- CaAl2Si2-type As2BaMg2 (No. 164): r²SCAN+rVV10 average volume per atom 26.7 Å³ per atom
- CsPrTe3Zn (No. 63): r²SCAN+rVV10 average volume per atom 37.5 Å³ per atom [expt.: volume = 37.15 Å³/atom (153 K, diffraction)]
- CsGaS3 (No. 14): r²SCAN+rVV10 shear modulus 8 GPa, elastic modulus (E) 22 GPa
- Al7B16Bi8MnO48 (No. 5): r2SCAN meta-GGA average volume per atom 13.3 Å³ per atom